Calculated properties

Q: What does PBEsol give for marcasite-type CoSb₂ (biaxial ε_∥ = -1%, (010) plane)?
A: The d_max from Co to its first coordination shell is 2.512 Å and the out-of-plane strain normal to (010) is 0.421 %.

Task: estimate the LDA result for ordered Na₂S₀.₅Se₀.₅ (P4/mmm, #123) (biaxial ε_∥ = -2%, (001) plane) (remark: doubtful).
Answer: direction-averaged hole mass m_h (harmonic mean) 0.746 m_e

Q: What does MACE-MPA-0 (machine-learned potential) give for beta-LiAl (biaxial ε_∥ = -1%, (111) plane)?
A: The strain energy is 1.347 meV/atom and the avg. in-plane stress (+ = tension) is -1.381 GPa.

Q: What does HSE06 give for PbBr₂ (P4₂/mnm, #136)?
A: The calculated direct gap E_g,dir is 3.553 eV.
As measured, PbBr2 (Pnma) has a band gap of 4.1 eV (8 K, two-photon excitation spectroscopy).

Q: What does rigid-ion Morse (force field) give for BaSrZr2O6 (P4/mmm) (+0.75% biaxial strain in the (001) plane)?
A: The atomic volume is 15 Å³ per atom.

Q: What does MACE-MPA-0 (machine-learned potential) give for Hf₃GeO₈ (P2/m, #10)?
A: The Hill shear modulus is 98.89 GPa, the Young's modulus (Voigt–Reuss–Hill average) is 254.7 GPa, the Voigt-Reuss-Hill Poisson ratio ν_VRH is 0.288, the longitudinal sound speed in the polycrystalline material is 6.240 km/s, the polycrystalline transverse sound velocity is 3.408 km/s and the Debye temperature from elastic constants is 494.7 K.

Task: estimate the r2SCAN result for TiNbO₄ (P2₁, #4) (keeping the YNbO₄ lattice).
Answer: calculated band gap 0.0 eV

Task: estimate the PET-OMat-S (machine-learned potential) result for FeAl (Pm3̄m, #221) (biaxial ε_∥ = +0.8%, (001) plane) (remark: without LO-TO splitting).
Answer: maximum zone-center phonon frequency (no LO-TO splitting) 340 cm-1

Task: estimate the MACE-MPA-0 (machine-learned potential) result for Nb₂O₅ (Pmmn, #59).
Answer: E_form -2.7 eV atom⁻¹
Experiment gives Nb2O5 (phase not stated) a formation enthalpy of -1940 kJ/mol, or -2.87 eV/atom (298 K).

Q: What does PBEsol give for a 2D form of ordered Sn₀.₅Si₀.₅SSe (+6% equibiaxial in-plane strain) (remark: doubtful)?
A: The direction-averaged hole mass m_h (harmonic mean) is 0.489 m_e.

Q: What does LDA give for AuGaF₄ (Cmmm, #65)?
A: The min. optical phonon freq. at Γ (imag. as negative) is -78.96 cm-1.

Q: What does GW (G0W0@PBEsol) give for ordered Sc₀.₅In₀.₅N (R3̄m, #166) (biaxial ε_∥ = +3.6%, (0001) plane)?
A: The calculated direct gap E_g,dir is 2.602 eV.